Simulation summary

LDA run on Mg4Sb2O (I4/mmm) finished: minimum optical phonon frequency ω_min at the Γ point (imaginary modes negative) = 86.68 1/cm
PBEsol run on KTlO2 (P-3m1) finished: cell volume per atom = 16 Å^3/atom
r²SCAN+rVV10 run on W2IrNi (Pmmm) finished: density of states within about 0.4 eV of the Fermi energy = 0.630 states/eV per atom
r2SCAN run on Mg2ZnCdS4 (I-4) finished: cell volume per atom = 22 Å^3/atom
SevenNet-l3i5 (machine-learned potential) run on CaPdAg4 (F-43m), -1% (111) biaxial strain finished: strain energy = 1.500 meV atom⁻¹, avg. in-plane stress (+ = tension) = -1.244 GPa
PBEsol run on Ba4SrAu2S7O (Cm) finished: calculated energy gap = 0.2 eV
r2SCAN run on Ta2Nb2Pt (Cm), [010] axis strained uniaxially by +3.6% finished: maximum distance from Pt to its first-shell neighbors = 3.523 angstrom, mean ε_trans = -1.269 %
LDA run on Rb2HfF4Cl2 (C2/m) finished: cell volume per atom = 20 Å^3/atom
r2SCAN run on ordered Sr0.5Ca0.5 (R-3m) finished: formation energy per atom = 0.0 eV per atom
vdW-DF3-opt1 run on α-FeSi2, [001] axis strained uniaxially by +1% finished: cell volume per atom = 12 Å^3/atom; vs observed: unstrained FeSi2 (P4/mmm): volume 12.47 Å³/atom (diffraction)
HSE06 run on Zn2SnSeS3 (Cm) finished: avg. distance from Se to its 3 NNs = 2.491 angstrom, avg. distance from S to its 3 NNs = 2.377 angstrom
EAM (force field) run on WPtAg (P4/nmm), +1.2% (001) biaxial strain finished: cell volume per atom = 16 Å^3/atom
HSE06 run on ordered CdS0.75Se0.25 (I4/mmm), [100] axis strained uniaxially by +2% finished: calculated min. direct gap = 1.606 eV, strain energy = 2.352 meV atom⁻¹, applied uniaxial stress (σ > 0 for tension) = 1.746 GPa
PET-OMat-S+D3(BJ) (machine-learned potential) run on LaSi2NbO8 (I-4) finished: bulk modulus B_0 = 195 GPa
WC run on Rb2Au2Se3S (Amm2) finished: calculated min. direct gap = 1.280 eV
r²SCAN+SOC run on ScLaZnIn (F-43m) finished: density of states within about 0.2 eV of the Fermi energy = 0.803 states/eV per atom, ⟨v_F⟩ = 3.157 10⁵ m/s